Calculations on GaAl2N3 (space group P3m1) (-1% biaxial strain in the (0001) plane) with PET-OMat-S (machine-learned potential) yield a volume per atom of 11 Å³/atom.

With HISS, we obtain for TiHfSi (space group P4/nmm) (uniaxial [110] strain of +2.4%) a volume per atom of 17 Å³/atom.

Calculations on MgZr3N (space group Pm-3m) with SevenNet-0 (machine-learned potential) yield a volume per atom of 19 Å³/atom.

Calculations on PbRb2I4 (space group C2/m) with hybrid DFT (HSE06) yield a volume per atom of 47 Å³/atom.

With HISS, we obtain for GaPt2Ag4Si (space group P-6m2) a volume per atom of 17 Å³/atom.

With DFT (r2SCAN), we obtain for BaSrCaB2O6 (space group Cm) a volume per atom of 13 Å³/atom.

With DFT (r2SCAN), we obtain for Cu2BaSi (space group R-3m) a volume per atom of 21 Å³/atom.

Calculations on Ga3InSb2As2 (space group R3m) with DFT-LDA yield a volume per atom of 26 Å³/atom.

Calculations on In2Mg6N (space group Fm-3m) with HSEsol+SOC yield a volume per atom of 19 Å³/atom.

With DFT-LDA, we obtain for Ti4S5 (space group I4/m) a volume per atom of 15 Å³/atom.

Calculations on Ta2HfO4 (space group I4_1/amd) with DFT (r2SCAN) yield a volume per atom of 11 Å³/atom.

With DFT (PBEsol), we obtain for Al3InP2As2 (space group Cm) a volume per atom of 23 Å³/atom.

With PET-OMat-S (machine-learned potential), we obtain for L21 Co2MnSi (biaxially strained by -0.5% in the (001) plane) a volume per atom of 11 Å³/atom. When unstrained Co2MnSi (Fm-3m) is measured, the volume is 11.09 Å³/atom (diffraction).

Calculations on VW3Si4 (space group Pmmm) with PET-OMat-S (machine-learned potential) yield a volume per atom of 14 Å³/atom.

With DFT (r2SCAN), we obtain for anti-CdI2-type tantalum hemicarbide a volume per atom of 14 Å³/atom. When it is measured, the volume is 13.77 Å³/atom (293 K, diffraction).

Calculations on In3Ru2Sc3 (space group P-62m) with DFT (r2SCAN) yield a volume per atom of 20 Å³/atom.

With hybrid DFT (HSE06), we obtain for Ni8MoCr (space group P4/m) a volume per atom of 11 Å³/atom.

Calculations on Rh2YGeAs (space group I4mm) with r2SCAN+SOC yield a volume per atom of 17 Å³/atom.

Calculations on ZnCd3Se3Te (space group Cm) with DFT (r2SCAN) yield a volume per atom of 29 Å³/atom.

With vdW-DF-C09, we obtain for Mg2Si (space group Fm-3m) a volume per atom of 22 Å³/atom. In experiments on it, the volume is 21.34 Å³/atom (diffraction).

With DFT (PBEsol), we obtain for Ga4Ca2Se3S5 (space group Pm) a volume per atom of 23 Å³/atom.

With HSE06+D3(BJ), we obtain for Ga6Se5S (space group P3m1) (pressure: 6 GPa) a volume per atom of 21 Å³/atom.

Calculations on Sn4SiGe5 (space group R3m) (at 0.5 GPa) with hybrid DFT (HSE06) yield a volume per atom of 27 Å³/atom.

Calculations on Ca4Mn4Sn3Ge (space group I4mm) with hybrid DFT (HSE06) (remark: not the ground state; doubtful) yield a volume per atom of 26 Å³/atom.